With PET-MAD-S 1.6 (machine-learned potential), we obtain for a neutral vacancy on the titanium sublattice (V_Ti) (next to 10 Al and 2 Ti) in intermetallic Ti2NbAl5 (space group Pmm2) (32-atom cell, chemical potentials of the pure elements) an E_f of 2.02 eV.
With DFT-PBE, we obtain for the (010) face of Hf2Ta3C5 (hafnium tantalum carbide) (space group Immm) (slab thickness = 6.8 Å) (remark: doubtful: it includes the strain energy of another functional's geometry) a surface energy per unit area of 1.60 J/m^2.
With DFT-PBEsol, we obtain for zinc-site aluminum (Al_Zn) (6-fold site) in intermetallic CaZn5 (space group P6/mmm) (6.67% Al doping) a length of lattice vector a of 5.297 Å, a c-axis length of 4.168 Å, a mean distance between the dopant and its 6 nearest neighbours of 2.607 Å and a relative variation of the volume per atom of 0.688 %.
Measurements on HgS (F-43m) find a volume of 25.05 Å³/atom (diffraction). With DFT-PBEsol, we obtain for HgS (mercury sulfide) (space group P63mc) a volume per atom of 25.5 Å^3/atom.